First-principles data

Compound & Space group & Case & Functional & Remark & Result & expt. \\
\hline
Zn$_{6}$Se$_{5}$Te & P31m, trigonal & neutral $\mathrm{Vac_{Zn}}$ (site 2 of 3), 36-site supercell & r2SCANh & doubtful: the k-mesh, or the interpolation on it, may be too coarse & theoretical largest spacing between adjacent energy levels near the Fermi level 2.042 eV; total magnetic moment per cell 2 Bohr magnetons; max. atomic spin moment m$_{s}$ 0.143 Bohr magnetons & - \\
rhombohedral double perovskite TaBiBa$_{2}$O$_{6}$ & - & - & r2SCAN & - & theoretical largest spacing between adjacent energy levels near the Fermi level 2.903 eV; theoretical ε(lowest unoccupied) − ε(highest occupied) 2.903 eV & TaBiBa2O6 (R-3): band gap 3.2 eV (film, 40 nm, optical absorption) \\